Within DFT-PBE, Mo₂NiP [C2/m] is found to have a largest spin moment on one atom of 0.000 μB.
SnIn [C2/m] was studied in DFT-PBEsol (remark: without LO-TO splitting), where its highest zone-center phonon frequency equals 116 cm-1.
Within DFT-r2SCAN, CaZn₃O₄ [Amm2] (+1% (010) biaxial strain) is found to have a hole mass (harmonic mean over directions) of 0.822 m_e, an energy relative to the unstrained cell of 1.620 meV/atom and a mean in-plane stress, positive in tension of 1.909 GPa.
Within DFT-PBE, SiC [P63/mmc] is found to have a density of states within about 0.2 eV of the Fermi level of 0.117 states/eV per atom and an energy relative to the Cm structure of 72.55 meV/atom.
Within DFT-PBEsol, Ga₅InN₆ [P3m1] (-0.5% (0001) biaxial strain) is found to have a theoretical smallest direct gap of 0.769 eV.
Ni₄SiGe₃ [I4mm] was studied in DFT-PBE, where its lattice constant a equals 4.645 Å, its lattice constant c equals 9.641 Å, its density equals 7.677 g/cm³ and its mean distance to the nearest neighbour equals 2.372 Å.
Measurements on unstrained Al2O3 (corundum, R-3c) find a highest zone-centre phonon of 751 cm⁻¹ (ceramic, Raman backscattering). Al₂O₃ (aluminium oxide) [R3m] ((0001) biaxial strain, ε_∥ = +1.5%, ε_⊥ = 0) was studied in rigid-ion Morse (force field) (remark: without LO-TO splitting), where its highest zone-center phonon frequency equals 865 cm-1.
hexagonal close-packed lutetium was studied in PET-OMat-S (machine-learned potential), where its lowest optical phonon at the zone centre (negative if imaginary) equals 65.59 cm⁻¹.
In experiments on ScLaO3 (Pnma), the volume is 13.31 Å³/atom (diffraction). Within DFT-r2SCAN, cubic perovskite ScLaO3 [Pm-3m] is found to have a volume of 13.3 Å³/atom.
Within PBE+D3(BJ), TaMoS₄ [P-6m2] (-1% (0001) biaxial strain) is found to have a density of states within about 0.2 eV of the Fermi level of 0.385 states/eV per atom, an energy relative to the unstrained cell of 3.152 meV/atom and a mean in-plane stress, positive in tension of -2.813 GPa.
Experimentally, V2O5 (orthorhombic alpha-V2O5, Pmmn) at ambient pressure has an optical gap of 2.47 eV (powder, UV-Vis absorption). Within PBE+D3(BJ), shcherbinaite (vanadia) (under 0.5 GPa) is found to have a theoretical band gap of 1.70 eV.
KMgAs [P6₃mc] was studied in TPSS (remark: doubtful: it includes the strain energy of another functional's geometry), where its formation energy equals -0.53 eV/atom.
Measurements on unstrained Cu2ZnSnSe4 (I-42m) find a volume of 22.93 Å³/atom (diffraction). Within DFT-PBE, Cu2ZnSnSe4 [I-42m] (+1.5% biaxial strain in the (100) plane) is found to have a volume of 24.2 Å³/atom.
Sn₃S₂Se [P-3m1] was studied in DFT-PBE (remark: doubtful: it includes the strain energy of another functional's geometry), where its formation energy equals -0.40 eV/atom.
Within mBJ, Mg₂Cd₃SeTe₄ [R3m] is found to have a mean electron effective mass of 0.20 m_e.
ScPt3B [Pm-3m] was studied in SCAN, where its formation energy equals -0.76 eV/atom.
Rb₂Fe₆O₇ [Pnnm] was studied in PBE+U, where its volume equals 14.6 Å³/atom.
Within SevenNet-0 (machine-learned potential), TiHf2NbO8 [Pmmm] (+2.4% biaxial strain in the (100) plane, other dimensions held) is found to have an energy relative to the unstrained cell of 17.30 meV/atom and a mean in-plane stress, positive in tension of 8.912 GPa.
Within PET-OMat-S (machine-learned potential), AgIn₄ [I4/mmm] (remark: doubtful: it relaxed to a cell whose proportions differ from the given one's by over 8%) is found to have a shear modulus (Hill average) of 5.26 GPa, a Young's modulus (Hill average) of 15.06 GPa, an elastic constant C11 of 52.13 GPa, an elastic constant C12 of 29.39 GPa, an elastic constant C13 of 30.24 GPa and an elastic constant C33 of 48.75 GPa.
Mo₄N₃ [I4/mmm] was studied in DFT-PBE, where its density of states within about 0.2 eV of the Fermi level equals 0.889 states/eV per atom.
A sheet of GeS (+2.4% biaxial strain in its plane) was studied in PBE0@PBE, where its electron affinity equals 2.69 eV.
Within PBE+U, Na3VO4 [Pmn21] is found to have a volume of 15.5 Å³/atom.
Within DFT-PBE, RbLiTe2 [P63/mmc] is found to have a volume of 38.7 Å³/atom.
RuFe [Pm-3m] was studied in PET-OMat-S (machine-learned potential), where its bulk modulus equals 185 GPa.
In experiments on KIO3 (P1), the optical gap is 4.02 eV (single crystal, 298 K, optical absorption edge). Within PBEsol+D3(BJ), rhombohedral KIO3 [R3m] (started as R3) is found to have a theoretical band gap of 1.42 eV.
An isolated sheet of MoSTe (uniaxial Δa/a_0 = +2% at fixed transverse dimensions, with a the shortest lattice vector) was studied in PBEsol+D3(BJ) (remark: doubtful), where its electron affinity equals 4.78 eV.
Within PBE+U, Y₂Cr₂Al₂O₉ [Pbam] is found to have a volume of 12.5 Å³/atom.
VFeC [P3m1] (+1.6% uniaxial strain parallel to [0001]) was studied in DFT-PBEsol (remark: doubtful), where its net magnetic moment equals 0.38 μB/atom.
NbMo2ReS8 [Imm2] was studied in optB88-vdW, where its formation energy equals -1.08 eV/atom.
Within r2SCANh, HgZnSe2 [R3m] is found to have a theoretical band gap of 0.79 eV.
α-chromic oxide ([11-20]–[1-100] shear strain: +2.4%) was studied in PET-OMat-S (machine-learned potential), where its energy relative to the unstrained cell equals 1.862 meV/atom and its shear stress equals 2.441 GPa.
Within DFT-PBEsol, hcp technetium (under 20 GPa) is found to have a change in volume of -5.247 %.